PET-OMAD, harmonic, on a structure that the potential relaxed and DFT didn't gives wurtzite cadmium sulphide (P6$_3$mc) (remark: without LO-TO splitting) a highest zone-center phonon of 294 cm-1. When CdS (F-43m) is measured, the highest zone-centre phonon is 246 cm⁻¹ (film, 4.1 nm, 100 K, in situ resonant Raman).
revPBE predicts that rock-salt CaO (Fm-3m) (remark: without LO-TO splitting) has a highest zone-center phonon of 240 cm-1. Measurements on it find a highest zone-centre phonon of 311 cm⁻¹.
r²SCAN+D4 predicts that mercury(I) chloride (HgCl) (I4/mmm) (remark: without LO-TO splitting) has a highest zone-center phonon of 268 cm-1. When it is measured, the highest zone-centre phonon is 275 cm⁻¹ (Raman scattering).
rev-vdW-DF2 gives oldhamite (calcium sulphide) (remark: without LO-TO splitting) a highest zone-center phonon of 231 cm-1. In experiments on CaS (Fm-3m), the highest zone-centre phonon is 229 cm⁻¹ (single crystal, infrared reflection).
HSEsol gives Nb$_2$AlC MAX phase (P6$_3$/mmc) (remark: without LO-TO splitting) a highest zone-center phonon of 678 cm-1.
B3LYP gives YAG (yttrium aluminum garnet) (remark: without LO-TO splitting) a highest zone-center phonon of 857 cm-1. As measured, it has a highest zone-centre phonon of 857 cm⁻¹ (garnet, powder, 300 K, Raman spectroscopy).
PBE+U predicts that ilmenite cobalt(II) titanate (remark: without LO-TO splitting) has a highest zone-center phonon of 667 cm-1. When CoTiO3 (R-3) is measured, the highest zone-centre phonon is 695 cm⁻¹ (powder, Raman spectroscopy).
DFT-r2SCAN predicts that xenotime terbium orthophosphate (remark: without LO-TO splitting) has a highest zone-center phonon of 1055 cm-1. Measurements on TbPO4 (I41/amd) find a highest zone-centre phonon of 1049 cm⁻¹ (zircon, single crystal, 298 K, highest Raman-active mode, B1g internal; 11 of 12 expected Raman modes observed, polarized Raman).